Compound & Symmetry & System & expt. & Method & Remark & Result \\
\hline
LaYIrGa & - & slab model of the (010) surface, approximately 10 Å thick, indexed in the ordered unit cell, with Sn on the outermost Ga sites & - & PBEsol & - & density of states within about 0.2 eV of the Fermi level 0.810 states/eV per atom \\
Nb2CoSi2 & No. 12 & Fe_Co, 1 in every 6 substituted & - & r²SCAN+rVV10 & - & density of states within about 0.4 eV of the Fermi level 0.519 states/eV per atom \\
RbKMg2H6 & No. 123 & Vac_K^×, simulation box of 40 atoms & - & r²SCAN & - & mean outward shift of the defect site's first shell of neighbours 0.072 Å; largest shift of a host atom 0.088 Å \\
Ta2Se & No. 129 & nanosheet, 2-layer-thick film & - & r²SCAN+D3(BJ) & - & density of states within about 0.2 eV of the Fermi level 0.631 states/eV per atom \\
RuPt2NiAl4 & No. 139 & Au_Ni, 1 in every 4 substituted & - & HSE06 & - & density of states within about 0.4 eV of the Fermi level 0.245 states/eV per atom \\
BaSr2CaSe4 & No. 10 & Vac_Se^× (next to 2 Ba, 1 Ca and 3 Sr), simulation box of 32 atoms & - & PBEsol & doubtful & net spin moment of the cell 0.500 μB; largest spin moment on one atom 0.015 μB \\
YSc2N3 & P-3m1 & - & - & r²SCAN & - & density of states within about 0.4 eV of the Fermi level 0.016 states/eV per atom \\
SrPdNiGa5 & No. 44 & - & - & BEEF-vdW & - & theoretical band gap 0.00 eV \\
Cr4Al & No. 87 & (1 1 0) face, 18.1 Å thick & - & r²SCAN & - & density of states within about 0.2 eV of the Fermi level 0.588 states/eV per atom \\
TiNb2Mo3 & P4/mmm & (110) surface, 6.7 Å film & - & HSE06 & doubtful: it includes the strain energy of another functional's geometry & surface energy 2.69 J/m2 \\
CdHfF6 & - & slab model of the (001) surface, approx. thickness 8 Å, Cl instead of the outermost F & - & HSE12s & - & theoretical smallest direct gap 5.536 eV \\
Zn7S5Te2 & No. 8 & S_i^×, simulation box of 28 atoms & - & r²SCAN & - & largest shift of a host atom 1.042 Å \\
HfNbAu & No. 129 & (1 0 0) face, 3.4 Å thick & - & MS0 & - & density of states within about 0.2 eV of the Fermi level 0.897 states/eV per atom \\
LaPdAuSn2 & No. 2 & Pd_Au^×, 30-atom host supercell, chemical potentials taken from the elemental phases & - & HSE06 & doubtful: it includes the strain energy of another functional's geometry & formation energy -0.67 eV \\
Mn3GaVSe8 & No. 160 & Ga_Mn^×, simulation box of 26 atoms & - & PBEsol+DMFT & - & largest lasting moment of a d shell in the paramagnet 3.645 μB; largest instantaneous moment of a d shell 3.810 μB \\
Co4Pd3Mn2 & No. 12 & - & - & SevenNet-l3i5 (machine-learned potential) & - & formation energy 0.00 eV/atom \\
KInS & No. 63 & (0 0 1) face, 9.0 Å thick & - & PBEsol & - & electron affinity 2.67 eV \\
RbCdInCl6 & No. 149 & (11-20) face, 10.0 Å thick & - & HISS & - & theoretical band gap 5.27 eV \\
Ruddlesden-Popper Sr2TiO4 & No. 139 & Se_O (next to 2 Ti), 1 in every 20 substituted & undoped Sr2TiO4 (I4/mmm): band gap = 3.52 eV (powder, 295 K, diffuse reflectance) & RS-DDH & - & theoretical widest gap near the Fermi level 3.362 eV; theoretical gap between filled and empty levels 3.362 eV \\
Ni6Ge2Si & No. 189 & (10-10) face, 11.1 Å thick & - & r²SCAN & doubtful: it includes the strain energy of another functional's geometry & surface energy 1.88 J/m2 \\
L21 NbCo2Al & - & Sc_Nb, 1 in every 8 substituted & - & r²SCAN+rVV10 & doubtful: it includes the strain energy of another functional's geometry & substitution energy -0.04 eV \\
Hf2MoRu & P4/mmm & (110) surface, 11.4 Å film & - & HSE06 & - & work function 4.25 eV \\
Ta6W5Ru & Immm & (001) surface, 13.6 Å film & - & r²SCAN & - & work function 4.79 eV \\
SrPd3CuB & No. 191 & Vac_Pd^×, simulation box of 36 atoms & - & HSE06 & - & density of states within about 0.4 eV of the Fermi level 0.255 states/eV per atom \\
La5Sn3Cl & No. 193 & Vac_Sn^×, 36-atom host supercell, chemical potentials taken from the elemental phases & - & PET-OMAD-S (machine-learned potential) & - & formation energy 2.30 eV \\
Co3Pt4Ni2 & - & (100) film, about 8 Å thick (on the ordered crystal's own axes), with Pd for the outermost Pt & - & PBEsol & - & net magnetic moment 0.96 μB/atom \\
HfFe4Ge6 & No. 121 & (0 0 1) face, 8.6 Å thick & - & HISS & - & electron affinity 4.68 eV \\
FePt2 & No. 139 & (0 0 1) face, 17.0 Å thick & - & HSE06 & - & work function 5.09 eV \\
Hf2ZrAl & No. 123 & Al_Zr^×, 32-atom host supercell, chemical potentials taken from the elemental phases & - & r²SCAN+SOC & doubtful: it includes the strain energy of another functional's geometry & formation energy -0.26 eV \\
ZrS & No. 129 & Hf_Zr, 1 in every 16 substituted & - & MACE-MPA-0 (machine-learned potential) & - & substitution energy 0.34 eV \\
IrPd3Ni4Si8 & No. 8 & Vac_Pd^× (next to 2 Ni, 2 Pd and 6 Si), simulation box of 32 atoms & - & PBEsol & - & density of states within about 0.4 eV of the Fermi level 0.295 states/eV per atom \\
Zr4Ta2Si3C2 & C2 & - & - & r²SCAN & - & volume 17.1 Å³/atom \\